Simulation summary

formula, symmetry, system, measured, theory, result
BaEu2Cu6Al3, C2/m, +3.6% biaxial strain in the (010) plane, -, DFT-PBEsol, length of lattice vector a 7.633 Å; b 12.51 Å; length of lattice vector c 5.919 Å; crystal density 5.884 g/cc; nearest-neighbor distance averaged over all atoms 2.602 Å; smallest first-neighbour distance of copper 2.457 Å
V₅Zr₄, I4/mmm, "AFM, alternating (001) planes", -, DFT-PBEsol, length of lattice vector a 9.867 Å; length of lattice vector c 3.123 Å; crystal density 6.769 g/cc; nearest-neighbor distance averaged over all atoms 2.647 Å
W₅Nb₂Ta, Fmmm, -, -, DFT (r2SCAN), length of lattice vector a 6.418 Å; b 6.423 Å; length of lattice vector c 12.87 Å; crystal density 16.10 g/cc; nearest-neighbor distance averaged over all atoms 2.777 Å
ordered In₀.₅Ga₀.₅P₀.₅As₀.₅, Pmm2, "(001) biaxial strain, ε = -1.6%", -, hybrid DFT (HSE06), length of lattice vector a 4.009 Å; b 4.017 Å; length of lattice vector c 17.72 Å; crystal density 5.069 g/cc; nearest-neighbor distance averaged over all atoms 2.454 Å; smallest first-neighbour distance of indium 2.531 Å
rocksaline MoMgN₂, -, "(0001) biaxial strain, ε = -1.5%", "unstrained MoMgN2 (P63/mmc): a = 2.911, c = 10.55 Å (powder XRD)", DFT-PBEsol, length of lattice vector a 2.856 Å; length of lattice vector c 10.56 Å; crystal density 6.602 g/cc; nearest-neighbor distance averaged over all atoms 2.103 Å; smallest first-neighbour distance of molybdenum 2.094 Å; d_max from Mo to its first coordination shell 2.094 Å
AlN, R3m, -, "AlN (2H, P63mc): density = 3.26 g/cm³", DFT (r2SCAN), length of lattice vector a 3.094 Å; length of lattice vector c 37.65 Å; crystal density 3.271 g/cc; nearest-neighbor distance averaged over all atoms 1.889 Å
CdK₄Cl₆, R3̄c, "(0001) biaxial strain, ε = +3%", "unstrained CdK4Cl6 (R-3c): a = 12.092, c = 14.809 Å (diffraction), density = 2.655 g/cm³ (single crystal, 293 K, flotation)", hybrid DFT (HSE06), length of lattice vector a 12.61 Å; length of lattice vector c 14.80 Å; crystal density 2.354 g/cc; nearest-neighbor distance averaged over all atoms 2.872 Å; smallest first-neighbour distance of cadmium 2.667 Å; d_max from Cd to its first coordination shell 2.667 Å
Sn₂WS₂Se₄, P3m1, at 3 GPa, -, r²SCAN+rVV10, length of lattice vector a 3.598 Å; length of lattice vector c 17.47 Å; crystal density 6.790 g/cc; nearest-neighbor distance averaged over all atoms 2.580 Å; ⟨d⟩ from the W site to its 6 NNs 2.574 Å
Lu₈O₈H₇F, R3m, at 5 GPa, -, hybrid DFT (HSE06), length of lattice vector a 7.308 Å; length of lattice vector c 17.91 Å; crystal density 9.345 g/cc; nearest-neighbor distance averaged over all atoms 2.179 Å; smallest first-neighbour distance of hydrogen 2.194 Å; d_max from H to its first coordination shell 2.605 Å
Sr2Ta2O7, Cmc21, -1.5% uniaxial strain along [010], "Sr2Ta2O7 (Cmc21): a = 3.94, b = 27.15, c = 5.692 Å (diffraction, on the paper's own axes)", DFT (r2SCAN), length of lattice vector a 3.975 Å; b 26.95 Å; length of lattice vector c 5.720 Å; crystal density 7.038 g/cc; nearest-neighbor distance averaged over all atoms 2.035 Å; smallest first-neighbour distance of oxygen 1.850 Å
HgGe2SnS4, Cmmm, -, -, DFT (r2SCAN), length of lattice vector a 7.778 Å; b 11.13 Å; length of lattice vector c 3.932 Å; crystal density 5.782 g/cc; nearest-neighbor distance averaged over all atoms 2.763 Å
Au₃Mn₂, I4/mmm, "(001) biaxial strain, ε = +3%", -, DFT-PBEsol, length of lattice vector a 3.412 Å; length of lattice vector c 14.07 Å; crystal density 14.21 g/cc; nearest-neighbor distance averaged over all atoms 2.748 Å; smallest first-neighbour distance of manganese 2.744 Å; d_max from Mn to its first coordination shell 3.412 Å
MoZr₃Se₆, R3̄, -, -, DFT (r2SCAN), length of lattice vector a 6.504 Å; length of lattice vector c 18.55 Å; crystal density 6.184 g/cc; nearest-neighbor distance averaged over all atoms 2.650 Å
Ag₂CaGeS₄, I4̄2m, -, -, hybrid DFT (HSE06), length of lattice vector a 6.994 Å; length of lattice vector c 7.171 Å; crystal density 4.324 g/cc; nearest-neighbor distance averaged over all atoms 2.399 Å; smallest first-neighbour distance of sulfur 2.211 Å; d_max from S to its first coordination shell 2.211 Å
thortveitite-type In₂Ge₂O₇, -, -, "a = 6.647, b = 8.773, c = 4.918 Å (300 K, X-ray diffraction, on the paper's own axes)", hybrid DFT (HSE06), length of lattice vector a 6.682 Å; b 8.847 Å; length of lattice vector c 4.950 Å; crystal density 5.662 g/cc; β (conventional cell) 102.6 deg
NiSb4Te7, P-3m1, at 2 GPa, -, r²SCAN+rVV10, length of lattice vector a 4.118 Å; length of lattice vector c 23.18 Å; crystal density 7.019 g/cc; nearest-neighbor distance averaged over all atoms 2.914 Å; smallest first-neighbour distance of tellurium 2.704 Å; d_max from Te to its first coordination shell 3.119 Å